DFT results

compound & symmetry & case & observed & functional & calculated E$_{g}$^dir [eV] \\
\hline
Al$_{4}$PAs$_{3}$ & Amm2 & - & - & WC & 1.287 \\
BaCu$_{2}$SiSe$_{4}$ & I222 & - & BaCu2SiSe4 (P3221): band gap 2.62 eV (powder) & HSE06 & 1.746 \\
AgHSe & Cc & - & - & optB88-vdW & 0.773 \\
Mo$_{2}$O$_{2}$ICl$_{7}$ & P1 & -0.75% (100) biaxial strain & - & TPSSh & 1.174 \\
Bi$_{2}$S$_{3}$O$_{10}$ & C2/c & - & - & HSE06 & 5.068 \\
CaCdO2 & P4/mmm & - & Cd0.5Ca0.5O (alloy, Fm-3m): optical gap 2.83 eV & PBEsol & 1.143 \\
Hf$_{2}$N$_{2}$Se & P6$_{3}$/mmc & +0.8% (0001) biaxial strain & - & DD-PBE0 & 2.458 \\
PbCd$_{4}$Se$_{5}$ & Imm2 & -4.5% [001] uniaxial strain & - & HSE12 & 2.461 \\